Computed values

Formula & Symmetry & Case & experimental value & Theory & V/N [Å^3/atom] \\
\hline
zinc-blende ZnO & - & under biaxial strain of +2.25% in the (001) plane & unstrained ZnO (P63mc): volume 11.90 Å³/atom (293 K, diffraction) & DFT (PBEsol) & 11.9 \\
Ta3Au & Fm-3m & - & Ta3Au (Pm-3n): volume 17.78 Å³/atom (diffraction) & DFT (PBEsol) & 17.4 \\